Relaxed structures from a DFT study of interstitial Ru in WSe2 (P63/mmc)

They can include metastable forms and reference structures, such as a clean host or a free molecule. Learned potentials proposed many of the starting structures, and made any amorphous part.

A periodic cell (RuSe36W18), relaxed in HSE06:
55
Lattice="9.9001 0 0 4.95 8.5737 0 0 0 13.1509" pbc="T T T"
Ru 3.273 1.898 0.493
Se 1.57 0.911 1.707
Se 5.007 0.932 1.707
Se 8.253 0.961 1.705
Se 6.594 3.809 1.701
Se 9.914 3.809 1.707
Se 3.308 3.878 1.707
Se 4.955 6.669 1.703
Se 8.254 6.681 1.704
Se 11.56 6.674 1.698
W 8.248 4.76 3.34
W 3.292 1.897 3.364
W 6.609 1.903 3.355
W 9.878 1.902 3.367
W 4.951 4.771 3.356
W 11.544 4.775 3.361
W 6.587 7.602 3.364
W 9.908 7.607 3.356
W 13.199 7.619 3.353
Se 1.645 0.95 5.002
Se 4.956 0.95 4.995
Se 8.245 0.946 5.015
Se 3.301 3.814 4.997
Se 6.611 3.817 5.001
Se 9.896 3.823 5.004
Se 4.943 6.668 5.014
Se 8.259 6.662 5.001
Se 11.563 6.676 5.012
Se 6.617 1.916 8.141
Se 9.885 1.911 8.144
Se 4.968 4.769 8.143
Se 11.53 4.769 8.141
Se 6.597 7.603 8.143
Se 9.898 7.597 8.139
Se 3.301 1.905 8.152
Se 8.251 4.763 8.177
Se 13.199 7.619 8.167
W 1.624 0.937 9.777
W 4.991 0.931 9.77
W 8.253 0.967 9.808
W 6.597 3.809 9.814
W 9.913 3.806 9.813
W 3.303 3.856 9.774
W 4.963 6.664 9.807
W 8.252 6.686 9.813
W 11.541 6.663 9.804
Se 3.312 1.906 11.338
Se 6.589 1.893 11.458
Se 9.907 1.891 11.459
Se 4.937 4.759 11.459
Se 8.25 4.763 11.46
Se 11.558 4.761 11.459
Se 6.592 7.632 11.46
Se 9.904 7.628 11.457
Se 13.196 7.617 11.451

A periodic cell (RuSe36W18, net moment 2 μB), relaxed in HSE06 with forces of up to 0.11 eV/Å left:
55
Lattice="9.9001 0 0 4.95 8.5737 0 0 0 13.1509" pbc="T T T"
Ru 3.192 1.855 0.487
Se 1.483 0.854 1.714
Se 5.036 0.941 1.706
Se 8.245 0.965 1.722
Se 6.619 3.824 1.713
Se 9.91 3.807 1.713
Se 3.335 3.895 1.713
Se 4.956 6.661 1.725
Se 8.251 6.678 1.713
Se 11.555 6.674 1.714
W 3.293 1.902 3.337
W 6.613 1.931 3.378
W 9.868 1.913 3.394
W 4.981 4.762 3.381
W 8.261 4.768 3.361
W 11.54 4.763 3.367
W 6.595 7.585 3.396
W 9.895 7.61 3.368
W 13.197 7.62 3.366
Se 8.242 0.947 5.035
Se 1.666 0.961 5.003
Se 4.94 0.966 4.995
Se 3.306 3.799 4.997
Se 6.631 3.827 5.032
Se 9.908 3.827 5.027
Se 4.941 6.667 5.035
Se 8.271 6.667 5.029
Se 11.554 6.672 5.016
Se 3.305 1.907 8.131
Se 6.623 1.913 8.128
Se 9.885 1.909 8.135
Se 4.971 4.776 8.128
Se 11.525 4.772 8.128
Se 6.596 7.604 8.133
Se 9.899 7.594 8.127
Se 8.25 4.762 8.165
Se 13.197 7.618 8.161
W 1.63 0.941 9.761
W 4.996 0.932 9.751
W 8.255 0.964 9.802
W 6.597 3.808 9.8
W 9.912 3.805 9.801
W 3.305 3.862 9.751
W 4.963 6.668 9.8
W 8.252 6.683 9.801
W 11.541 6.663 9.797
Se 3.329 1.922 11.306
Se 6.588 1.894 11.445
Se 9.915 1.892 11.449
Se 4.937 4.757 11.444
Se 8.247 4.761 11.449
Se 11.559 4.756 11.446
Se 6.598 7.637 11.448
Se 9.9 7.629 11.447
Se 13.194 7.615 11.445

A periodic cell (RuSe36W18, charge +1, net moment 1 μB), relaxed in HSE06 with forces of up to 0.11 eV/Å left:
55
Lattice="9.9001 0 0 4.95 8.5737 0 0 0 13.1509" pbc="T T T"
Ru 3.293 1.965 0.473
Se 1.587 0.899 1.731
Se 5.009 0.906 1.732
Se 8.25 0.958 1.708
Se 6.598 3.814 1.705
Se 9.909 3.813 1.705
Se 3.302 3.933 1.743
Se 4.96 6.668 1.713
Se 8.255 6.663 1.704
Se 11.55 6.673 1.708
W 3.29 1.902 3.358
W 6.605 1.913 3.36
W 9.882 1.911 3.362
W 4.966 4.772 3.375
W 8.248 4.755 3.35
W 11.527 4.778 3.376
W 6.605 7.588 3.372
W 9.891 7.59 3.371
W 13.196 7.617 3.355
Se 1.649 0.949 5.002
Se 8.248 0.949 5.01
Se 4.948 0.952 4.999
Se 3.3 3.811 5.007
Se 6.616 3.81 5.018
Se 9.892 3.808 5.018
Se 4.945 6.673 5.022
Se 8.255 6.651 5.023
Se 11.558 6.678 5.024
Se 3.3 1.901 8.142
Se 6.62 1.915 8.136
Se 9.879 1.911 8.136
Se 4.968 4.772 8.136
Se 11.53 4.772 8.134
Se 6.593 7.597 8.135
Se 9.902 7.595 8.133
Se 8.251 4.763 8.17
Se 13.198 7.619 8.164
W 1.613 0.93 9.762
W 4.999 0.926 9.761
W 8.254 0.965 9.805
W 6.598 3.81 9.807
W 9.914 3.808 9.806
W 3.303 3.861 9.761
W 4.961 6.665 9.804
W 8.254 6.685 9.806
W 11.545 6.664 9.803
Se 3.301 1.895 11.285
Se 6.592 1.895 11.451
Se 9.904 1.894 11.451
Se 4.938 4.757 11.451
Se 8.251 4.764 11.452
Se 11.557 4.758 11.453
Se 6.592 7.627 11.45
Se 9.904 7.624 11.452
Se 13.197 7.617 11.45

A periodic cell (RuSe36W18, charge +2), relaxed in DD-RSH-CAM:
55
Lattice="9.9001 0 0 4.95 8.5737 0 0 0 13.1509" pbc="T T T"
Se 4.953 0.953 1.643
Se 3.296 3.821 1.641
Se 6.614 3.823 1.633
Se 1.593 0.922 1.705
Se 8.308 0.922 1.698
Se 9.903 3.811 1.67
Se 4.949 6.742 1.701
Se 8.247 6.678 1.671
Se 11.56 6.679 1.674
W 3.304 1.912 3.285
W 6.591 1.915 3.284
W 4.951 4.752 3.284
W 8.245 4.763 3.313
W 11.549 4.762 3.315
W 9.896 7.624 3.315
W 9.892 1.926 3.363
W 6.611 7.607 3.366
W 13.18 7.612 3.366
Se 1.677 0.973 4.982
Se 4.955 0.978 4.95
Se 8.226 0.974 4.987
Se 3.32 3.809 4.951
Se 6.588 3.807 4.952
Se 9.903 3.84 4.988
Se 4.951 6.642 4.988
Se 8.275 6.661 4.989
Se 11.53 6.662 4.991
Se 3.319 1.912 8.154
Se 6.574 1.912 8.155
Se 9.899 1.931 8.156
Se 4.946 4.733 8.156
Se 8.262 4.767 8.192
Se 11.53 4.765 8.193
Se 6.624 7.6 8.157
Se 9.894 7.596 8.194
Se 13.173 7.601 8.162
W 4.953 0.949 9.83
W 1.669 0.961 9.779
W 8.239 0.968 9.778
W 3.301 3.812 9.83
W 6.604 3.811 9.831
W 4.959 6.647 9.78
W 9.899 3.821 9.86
W 8.258 6.659 9.86
W 11.545 6.662 9.859
Se 9.9 1.833 11.444
Se 6.542 7.651 11.447
Se 13.258 7.652 11.437
Se 3.29 1.895 11.471
Se 6.603 1.896 11.473
Se 4.947 4.762 11.474
Se 8.235 4.75 11.511
Se 11.553 4.753 11.504
Se 9.897 7.62 11.502
Ru 14.847 8.572 13.147

A periodic cell (RuSe36W18, charge +1, net moment 3 μB), relaxed in DD-RSH-CAM with forces of up to 0.25 eV/Å left:
55
Lattice="9.9001 0 0 4.95 8.5737 0 0 0 13.1509" pbc="T T T"
Ru 3.292 1.9 0.457
Se 1.543 0.894 1.748
Se 5.052 0.903 1.748
Se 8.249 0.964 1.726
Se 6.61 3.818 1.717
Se 9.901 3.816 1.716
Se 3.306 3.923 1.749
Se 4.956 6.665 1.725
Se 8.253 6.67 1.716
Se 11.549 6.669 1.72
W 3.292 1.898 3.362
W 6.614 1.926 3.39
W 9.873 1.923 3.391
W 4.975 4.763 3.389
W 8.251 4.764 3.37
W 11.522 4.769 3.387
W 6.601 7.588 3.39
W 9.893 7.592 3.387
W 13.193 7.616 3.372
Se 8.248 0.947 5.041
Se 1.656 0.957 5.019
Se 4.943 0.959 5.017
Se 3.301 3.801 5.016
Se 6.619 3.822 5.047
Se 9.894 3.82 5.045
Se 4.944 6.669 5.04
Se 8.254 6.662 5.045
Se 11.556 6.672 5.04
Se 3.3 1.905 8.116
Se 6.623 1.914 8.116
Se 9.875 1.91 8.116
Se 4.971 4.776 8.116
Se 11.527 4.776 8.114
Se 6.592 7.594 8.115
Se 9.902 7.593 8.114
Se 13.197 7.617 8.149
Se 8.251 4.763 8.153
W 1.611 0.929 9.738
W 5.001 0.927 9.738
W 3.303 3.87 9.739
W 8.254 0.964 9.793
W 6.598 3.81 9.792
W 9.915 3.807 9.791
W 4.962 6.667 9.793
W 8.254 6.685 9.791
W 11.544 6.665 9.792
Se 3.3 1.905 11.245
Se 6.589 1.895 11.44
Se 9.908 1.893 11.439
Se 4.939 4.757 11.44
Se 8.251 4.762 11.441
Se 11.557 4.758 11.442
Se 6.595 7.63 11.44
Se 9.901 7.628 11.442
Se 13.196 7.617 11.443

A periodic cell (RuSe36W18, charge -1, net moment 1 μB), relaxed in DD-RSH-CAM with forces of up to 0.17 eV/Å left:
55
Lattice="9.9001 0 0 4.95 8.5737 0 0 0 13.1509" pbc="T T T"
Ru 3.266 1.901 0.517
Se 1.538 0.89 1.667
Se 5.03 0.921 1.685
Se 8.254 0.962 1.714
Se 6.6 3.813 1.708
Se 9.913 3.81 1.711
Se 3.312 3.912 1.677
Se 4.957 6.667 1.71
Se 8.254 6.679 1.709
Se 11.557 6.67 1.712
W 3.297 1.898 3.343
W 6.61 1.911 3.368
W 9.879 1.91 3.383
W 4.954 4.769 3.369
W 8.25 4.762 3.356
W 11.539 4.769 3.378
W 6.592 7.6 3.377
W 9.901 7.604 3.373
W 13.2 7.618 3.363
Se 8.246 0.946 5.029
Se 1.665 0.961 4.999
Se 4.942 0.959 4.996
Se 3.301 3.795 4.999
Se 6.613 3.819 5.019
Se 9.894 3.82 5.024
Se 4.945 6.669 5.029
Se 8.256 6.663 5.019
Se 11.561 6.675 5.026
Se 3.3 1.905 8.136
Se 6.618 1.916 8.128
Se 9.886 1.91 8.134
Se 4.967 4.769 8.132
Se 11.53 4.768 8.131
Se 6.595 7.604 8.132
Se 9.898 7.598 8.127
Se 8.251 4.763 8.166
Se 13.199 7.619 8.159
W 1.629 0.94 9.771
W 4.986 0.934 9.758
W 8.253 0.968 9.802
W 3.303 3.849 9.767
W 6.596 3.808 9.805
W 9.914 3.804 9.806
W 4.964 6.665 9.802
W 8.252 6.687 9.805
W 11.541 6.663 9.796
Se 3.312 1.903 11.361
Se 13.195 7.618 11.449
Se 6.582 1.894 11.455
Se 9.911 1.89 11.458
Se 4.935 4.754 11.457
Se 8.249 4.763 11.457
Se 11.561 4.757 11.454
Se 6.594 7.636 11.459
Se 9.903 7.633 11.453

A periodic cell (RuSe36W18, charge -2), relaxed in DD-RSH-CAM:
55
Lattice="9.9001 0 0 4.95 8.5737 0 0 0 13.1509" pbc="T T T"
Ru 3.285 1.891 0.558
Se 1.513 0.88 1.63
Se 5.075 0.904 1.634
Se 3.317 3.938 1.631
Se 8.247 0.966 1.717
Se 6.603 3.814 1.706
Se 9.907 3.81 1.704
Se 4.955 6.662 1.715
Se 8.252 6.678 1.704
Se 11.553 6.669 1.714
W 3.29 1.897 3.295
W 6.609 1.923 3.379
W 9.876 1.916 3.379
W 4.966 4.761 3.376
W 8.252 4.765 3.358
W 11.538 4.761 3.368
W 6.595 7.596 3.376
W 9.895 7.606 3.369
W 13.197 7.618 3.361
Se 8.246 0.946 5.029
Se 1.678 0.97 4.981
Se 4.918 0.971 4.979
Se 3.301 3.773 4.98
Se 6.617 3.823 5.027
Se 9.897 3.818 5.021
Se 4.944 6.669 5.027
Se 8.253 6.668 5.018
Se 11.556 6.671 5.018
Se 3.299 1.905 8.142
Se 6.612 1.914 8.137
Se 9.884 1.909 8.135
Se 4.965 4.766 8.139
Se 11.535 4.767 8.138
Se 6.595 7.603 8.133
Se 9.899 7.605 8.137
Se 8.254 4.763 8.171
Se 13.199 7.619 8.163
W 1.631 0.94 9.77
W 4.974 0.941 9.774
W 8.252 0.968 9.806
W 3.302 3.839 9.778
W 6.599 3.808 9.809
W 9.917 3.801 9.81
W 4.965 6.665 9.806
W 8.251 6.69 9.808
W 11.542 6.665 9.802
Se 3.292 1.901 11.414
Se 6.58 1.896 11.463
Se 9.918 1.888 11.464
Se 4.937 4.752 11.461
Se 8.253 4.764 11.46
Se 11.563 4.755 11.462
Se 6.597 7.641 11.464
Se 9.9 7.636 11.46
Se 13.198 7.618 11.455

A periodic cell (RuSe36W18, charge +4), relaxed in DD-RSH-CAM:
55
Lattice="9.9001 0 0 4.95 8.5737 0 0 0 13.1509" pbc="T T T"
Ru 3.284 1.855 0.5
Se 1.56 0.87 1.708
Se 5.024 0.875 1.716
Se 8.252 0.937 1.694
Se 6.625 3.786 1.662
Se 9.893 3.788 1.663
Se 3.296 3.856 1.707
Se 4.972 6.623 1.689
Se 8.258 6.625 1.667
Se 11.543 6.632 1.688
W 6.594 1.911 3.337
W 9.898 1.914 3.346
W 4.988 4.697 3.332
W 8.25 4.729 3.333
W 11.501 4.708 3.345
W 6.636 7.558 3.347
W 9.867 7.558 3.349
W 13.198 7.575 3.321
W 3.289 1.86 3.376
Se 1.647 0.917 5.005
Se 4.951 0.921 5.004
Se 8.247 0.915 4.984
Se 3.302 3.779 4.993
Se 6.615 3.785 5.019
Se 9.893 3.787 5.029
Se 4.949 6.627 4.985
Se 8.252 6.627 5.033
Se 11.552 6.633 4.992
Se 3.301 1.907 8.168
Se 6.617 1.906 8.157
Se 9.882 1.905 8.157
Se 4.968 4.776 8.155
Se 8.251 4.762 8.195
Se 11.531 4.771 8.157
Se 6.592 7.6 8.159
Se 9.905 7.595 8.152
Se 13.195 7.617 8.163
W 1.611 0.933 9.791
W 5.003 0.923 9.787
W 8.253 0.951 9.827
W 6.595 3.807 9.841
W 9.914 3.8 9.839
W 3.307 3.879 9.787
W 4.946 6.673 9.827
W 8.255 6.69 9.836
W 11.565 6.678 9.831
Se 3.309 1.915 11.303
Se 6.598 1.892 11.48
Se 9.893 1.891 11.482
Se 4.942 4.772 11.483
Se 8.251 4.764 11.481
Se 11.549 4.768 11.485
Se 6.587 7.623 11.476
Se 9.904 7.622 11.486
Se 13.196 7.62 11.492

A periodic cell (RuSe36W18, charge +4, net moment 2 μB), relaxed in DD-RSH-CAM with forces of up to 0.17 eV/Å left:
55
Lattice="9.9001 0 0 4.95 8.5737 0 0 0 13.1509" pbc="T T T"
Ru 3.289 1.872 0.463
Se 8.25 0.92 1.745
Se 6.606 3.78 1.741
Se 9.904 3.777 1.742
Se 4.952 6.632 1.747
Se 8.253 6.633 1.742
Se 11.553 6.637 1.737
Se 1.571 0.871 1.803
Se 5.024 0.875 1.79
Se 3.301 3.862 1.805
W 3.293 1.86 3.392
W 6.619 1.883 3.41
W 9.865 1.877 3.414
W 4.967 4.737 3.414
W 8.252 4.721 3.393
W 11.525 4.746 3.414
W 6.591 7.551 3.416
W 9.898 7.551 3.41
W 13.193 7.58 3.408
Se 1.646 0.917 5.04
Se 4.961 0.918 5.031
Se 3.301 3.776 5.038
Se 8.249 0.913 5.06
Se 6.618 3.785 5.054
Se 9.895 3.785 5.057
Se 4.945 6.633 5.061
Se 8.257 6.623 5.054
Se 11.559 6.639 5.062
Se 3.3 1.904 8.128
Se 6.617 1.917 8.107
Se 9.874 1.909 8.109
Se 4.965 4.775 8.109
Se 8.247 4.764 8.145
Se 11.524 4.78 8.107
Se 6.59 7.601 8.108
Se 9.898 7.593 8.107
Se 13.196 7.618 8.144
W 1.615 0.933 9.72
W 5.007 0.924 9.719
W 3.301 3.872 9.719
W 8.251 0.969 9.764
W 6.6 3.813 9.762
W 9.918 3.806 9.759
W 4.965 6.665 9.764
W 8.251 6.685 9.762
W 11.542 6.667 9.764
Se 3.309 1.905 11.242
Se 6.597 1.895 11.418
Se 9.905 1.893 11.415
Se 4.941 4.76 11.418
Se 8.252 4.76 11.412
Se 11.555 4.76 11.42
Se 6.592 7.627 11.418
Se 9.905 7.619 11.42
Se 13.197 7.616 11.416

A periodic cell (RuSe36W18, charge +2, net moment 2 μB), relaxed in DD-RSH-CAM with forces of up to 0.16 eV/Å left:
55
Lattice="9.9001 0 0 4.95 8.5737 0 0 0 13.1509" pbc="T T T"
Ru 3.296 1.907 0.462
Se 1.565 0.905 1.748
Se 5.035 0.909 1.746
Se 8.251 0.96 1.705
Se 6.607 3.815 1.697
Se 9.903 3.815 1.698
Se 3.304 3.909 1.748
Se 4.957 6.667 1.703
Se 8.255 6.671 1.697
Se 11.553 6.671 1.696
W 8.248 4.761 3.346
W 3.293 1.898 3.352
W 6.612 1.921 3.364
W 9.874 1.918 3.366
W 4.971 4.765 3.363
W 11.522 4.773 3.364
W 6.599 7.591 3.366
W 9.895 7.591 3.365
W 13.194 7.615 3.351
Se 8.247 0.947 5.018
Se 1.648 0.952 5.007
Se 4.95 0.953 5.005
Se 3.3 3.814 5.002
Se 6.616 3.821 5.023
Se 9.893 3.821 5.023
Se 4.944 6.67 5.019
Se 8.254 6.661 5.023
Se 11.558 6.674 5.022
Se 3.301 1.904 8.139
Se 6.621 1.913 8.134
Se 9.878 1.91 8.135
Se 4.97 4.774 8.134
Se 11.528 4.774 8.133
Se 6.593 7.595 8.134
Se 9.902 7.592 8.132
Se 8.251 4.762 8.17
Se 13.197 7.616 8.163
W 1.61 0.93 9.763
W 5.004 0.924 9.761
W 8.254 0.963 9.808
W 6.599 3.81 9.812
W 9.914 3.808 9.81
W 3.303 3.872 9.763
W 4.961 6.666 9.808
W 8.254 6.685 9.81
W 11.546 6.666 9.808
Se 3.302 1.905 11.258
Se 6.594 1.894 11.456
Se 9.9 1.893 11.456
Se 4.94 4.762 11.458
Se 8.25 4.763 11.458
Se 11.553 4.763 11.461
Se 6.59 7.625 11.456
Se 9.902 7.623 11.46
Se 13.196 7.617 11.459

A periodic cell (RuSe36W18), relaxed in DD-RSH-CAM:
55
Lattice="9.9001 0 0 4.95 8.5737 0 0 0 13.1509" pbc="T T T"
Ru 3.273 1.898 0.493
Se 1.571 0.911 1.703
Se 5.007 0.932 1.702
Se 8.253 0.961 1.701
Se 6.595 3.81 1.698
Se 9.914 3.81 1.703
Se 3.308 3.878 1.703
Se 4.956 6.67 1.699
Se 8.254 6.681 1.701
Se 11.561 6.674 1.694
W 8.248 4.76 3.34
W 3.292 1.897 3.364
W 6.609 1.903 3.355
W 9.878 1.902 3.367
W 4.951 4.771 3.355
W 11.544 4.775 3.361
W 6.587 7.602 3.364
W 9.907 7.606 3.356
W 13.199 7.619 3.353
Se 8.246 0.947 5.019
Se 1.646 0.95 5.005
Se 4.956 0.95 4.997
Se 3.302 3.814 5
Se 6.612 3.818 5.005
Se 9.896 3.823 5.009
Se 4.944 6.668 5.018
Se 8.26 6.662 5.005
Se 11.563 6.676 5.016
Se 3.3 1.904 8.148
Se 6.617 1.916 8.137
Se 9.885 1.911 8.14
Se 4.968 4.769 8.139
Se 11.529 4.769 8.137
Se 6.596 7.603 8.139
Se 9.898 7.596 8.135
Se 8.251 4.763 8.173
Se 13.198 7.619 8.163
W 1.624 0.937 9.778
W 4.991 0.931 9.77
W 8.253 0.967 9.808
W 6.597 3.809 9.815
W 9.913 3.806 9.814
W 3.303 3.856 9.774
W 4.963 6.664 9.808
W 8.252 6.686 9.814
W 11.541 6.663 9.803
Se 3.313 1.906 11.339
Se 6.589 1.892 11.462
Se 9.906 1.891 11.463
Se 4.937 4.759 11.463
Se 8.249 4.763 11.464
Se 11.558 4.761 11.463
Se 6.591 7.631 11.464
Se 9.904 7.627 11.462
Se 13.195 7.617 11.455

A periodic cell (RuSe36W18, net moment 2 μB), relaxed in DD-RSH-CAM with forces of up to 0.10 eV/Å left:
55
Lattice="9.9001 0 0 4.95 8.5737 0 0 0 13.1509" pbc="T T T"
Ru 3.189 1.854 0.481
Se 1.481 0.854 1.713
Se 5.037 0.941 1.708
Se 8.245 0.965 1.721
Se 6.62 3.824 1.713
Se 9.91 3.807 1.712
Se 3.335 3.896 1.716
Se 4.956 6.662 1.723
Se 8.252 6.678 1.712
Se 11.556 6.674 1.713
W 3.294 1.902 3.341
W 6.614 1.93 3.38
W 9.867 1.913 3.395
W 4.98 4.763 3.383
W 8.261 4.768 3.364
W 11.541 4.764 3.369
W 6.595 7.585 3.397
W 9.896 7.61 3.37
W 13.197 7.62 3.368
Se 8.242 0.948 5.04
Se 1.665 0.961 5.008
Se 4.941 0.966 5
Se 3.306 3.8 5.003
Se 6.631 3.827 5.037
Se 9.908 3.827 5.032
Se 4.942 6.668 5.04
Se 8.272 6.667 5.034
Se 11.555 6.672 5.021
Se 3.304 1.907 8.125
Se 6.624 1.913 8.123
Se 9.884 1.908 8.131
Se 4.972 4.777 8.123
Se 11.524 4.772 8.122
Se 6.596 7.603 8.128
Se 9.898 7.593 8.122
Se 8.25 4.762 8.161
Se 13.197 7.617 8.156
W 4.997 0.931 9.747
W 3.305 3.863 9.747
W 1.63 0.941 9.759
W 8.255 0.963 9.8
W 6.597 3.808 9.799
W 9.912 3.806 9.8
W 4.963 6.668 9.799
W 8.252 6.683 9.799
W 11.54 6.663 9.796
Se 3.33 1.922 11.301
Se 6.587 1.893 11.447
Se 4.936 4.757 11.446
Se 11.559 4.756 11.448
Se 6.598 7.637 11.45
Se 9.9 7.629 11.448
Se 13.194 7.615 11.447
Se 9.915 1.892 11.451
Se 8.247 4.76 11.451

A periodic cell (RuSe36W18, charge +1, net moment 1 μB), relaxed in DD-RSH-CAM with forces of up to 0.14 eV/Å left:
55
Lattice="9.9001 0 0 4.95 8.5737 0 0 0 13.1509" pbc="T T T"
Ru 3.293 1.97 0.47
Se 1.587 0.898 1.73
Se 5.01 0.906 1.731
Se 8.25 0.958 1.704
Se 6.599 3.814 1.702
Se 9.909 3.813 1.702
Se 3.302 3.937 1.741
Se 4.96 6.668 1.709
Se 8.255 6.663 1.701
Se 11.55 6.673 1.704
W 3.29 1.902 3.359
W 6.606 1.913 3.361
W 9.881 1.91 3.363
W 4.967 4.772 3.377
W 8.249 4.755 3.351
W 11.525 4.778 3.377
W 6.605 7.588 3.373
W 9.891 7.59 3.372
W 13.196 7.616 3.356
Se 1.65 0.95 5.006
Se 8.248 0.948 5.015
Se 4.949 0.952 5.003
Se 3.301 3.811 5.011
Se 6.617 3.81 5.024
Se 9.891 3.808 5.024
Se 4.946 6.673 5.028
Se 8.255 6.651 5.028
Se 11.558 6.678 5.029
Se 3.3 1.901 8.136
Se 6.621 1.915 8.131
Se 9.878 1.911 8.131
Se 4.968 4.771 8.131
Se 11.53 4.772 8.129
Se 6.593 7.596 8.13
Se 9.902 7.594 8.128
Se 8.251 4.763 8.166
Se 13.197 7.618 8.159
W 1.612 0.93 9.759
W 5 0.926 9.758
W 8.254 0.965 9.805
W 6.598 3.81 9.807
W 9.914 3.808 9.806
W 3.303 3.861 9.76
W 4.961 6.665 9.804
W 8.254 6.685 9.805
W 11.545 6.664 9.802
Se 3.301 1.892 11.282
Se 6.592 1.895 11.454
Se 9.904 1.893 11.454
Se 4.938 4.757 11.455
Se 8.251 4.764 11.455
Se 11.557 4.758 11.456
Se 6.591 7.627 11.453
Se 9.904 7.624 11.455
Se 13.196 7.617 11.454
